When MgAu2Bi (110) in P4/mmm, no. 123 (film 7.3 angstroms in thickness) is calculated with HSE12s (remark: doubtful: it includes the strain energy of another functional's geometry), the surface energy σ is 0.5 J/m^2.
When the Ge_Si defect (next to 3 Si, 5 Ta and 2 V) in Ta4V2Si5 in C2/c, no. 15 (on 1 of 20 sublattice sites) is calculated with DFT (PBEsol), the substitution energy E_sub is 0.6 eV.
We ran r²SCAN+D3(BJ) on the P_S defect (site 2 of 6) in ordered WS1.5Te0.5 in P3m1, no. 156 (on 1 of 18 sublattice sites) and found that its substitution energy E_sub is 1.5 eV.
We ran DFT (r2SCAN) on the (100) surface of BaCaLa in P4/nmm (5.9 Å film) and found that its calculated VBM–CBM gap is 0.0 eV.
When Rb2NbO3F in I4mm is calculated with DFT (PBEsol), the lowest optical phonon frequency at Γ (imaginary shown as negative) is -50.91 1/cm.
We ran rev-vdW-DF2 on the (100) surface of WRh in Pmma (6.6 Å film) and found that its mean density of states in a window of roughly ±0.2 eV centred on EF is 0.981 states/eV per atom.
Measurements on bulk AgF2 (alpha-AgF2, Pbca) find a band gap of 2.2 eV (ceramic, spectroscopic ellipsometry). We ran DFT (PBEsol) on the (010) surface of AgF2 in Pbcn (15.9 Å film) and found that its calculated VBM–CBM gap is 0.0 eV.
When F substituting for S in K2MoO3S in P-1 (1 in 4) is calculated with DFT (PBEsol) (remark: doubtful: it relaxed to a cell whose proportions differ from the given one's by over 8%), the calculated widest band gap in the vicinity of the Fermi level is 2.552 eV and the calculated energy of the lowest unoccupied state relative to the highest occupied state is 0.473 eV.